CuAlSTe (Cc, no. 9) by SevenNet-0 (machine-learned potential) => volume per atom 23.0 Å³/atom
Sb3AsS2Se4 (Cm, no. 8) by HSE06+D3(BJ) => volume per atom 23.7 Å³/atom
ZrNiCuSi2 (I-4m2, no. 119) by hybrid DFT (HSE06) => volume per atom 13.9 Å³/atom
Po3SeS5 (P1, no. 1) by r2SCAN+D3(BJ) => volume per atom 27.5 Å³/atom
rock salt ZrN, (111) in-plane biaxial strain of -0.8% by DFT-PBEsol => volume per atom 11.7 Å³/atom [measured: unstrained ZrN (Fm-3m): volume 11.99 Å³/atom (diffraction)]
CaTi2S5 (C2, no. 5) by r2SCAN0 => volume per atom 21.4 Å³/atom
AsP3O4F4 (P1, no. 1) by rVV10 => volume per atom 16.0 Å³/atom
CsMg2Cd2P3 (R-3m, no. 166) by SCAN+rVV10 => volume per atom 25.0 Å³/atom
MgTi2Pt3 (P4/mmm, no. 123) by EAM (force field) (remark: doubtful: it relaxed to a cell whose proportions differ from the given one's by over 8%) => volume per atom 16.6 Å³/atom
InAl4As2Sb3 (Cm, no. 8) by DFT-PBEsol => volume per atom 27.3 Å³/atom
PtCoCuAl2 (Cm, no. 8) by DFT-PBEsol => volume per atom 14.1 Å³/atom
AuAgSn (P4/nmm, no. 129) by PET-OMAD-S (machine-learned potential) => volume per atom 19.8 Å³/atom
NbAsP (C2/m, no. 12) by DFT (r2SCAN) => volume per atom 17.2 Å³/atom
AlB2-type ZrB2, (10-10) in-plane biaxial strain of -0.5% by DFT-PBEsol => volume per atom 10.0 Å³/atom [measured: unstrained ZrB2 (P6/mmm): volume 10.18 Å³/atom (diffraction)]
MgZnSe2 (R3m, no. 160) by GAM => volume per atom 26.2 Å³/atom
rhombohedral BaTiO3 (R3m), -1.6% biaxial strain in the (11-20) plane by BEEF-vdW => volume per atom 13.2 Å³/atom [measured: unstrained BaTiO3 (R3m): volume 12.85 Å³/atom (diffraction)]
GeSiO4 (P2221, no. 17) by DFT (r2SCAN) => volume per atom 15.3 Å³/atom
Cd3ZnO4 (P-43m, no. 215) by DFT (LDA) => volume per atom 14.5 Å³/atom
GaAl4Sb3As2 (R3m, no. 160) by DFT-PBEsol => volume per atom 26.6 Å³/atom
NiAuBi2 (P-3m1, no. 164) by DFT (r2SCAN) => volume per atom 22.5 Å³/atom
KCaClBr2 (Cmcm, no. 63) by r2SCAN+D3(BJ) => volume per atom 29.9 Å³/atom
BCl3 (P63/m, no. 176) by r2SCAN+D3(BJ) => volume per atom 25.6 Å³/atom [measured: volume 26.21 Å³/atom (diffraction)]
Al4PAs3 (R3m, no. 160), at 6 gigapascals by DFT-PBEsol => volume per atom 20.8 Å³/atom
HfCl4 (I41/amd, no. 141) by DFT-PBEsol => volume per atom 21.8 Å³/atom [measured: HfCl4 (P2/c): volume 27.35 Å³/atom (diffraction)]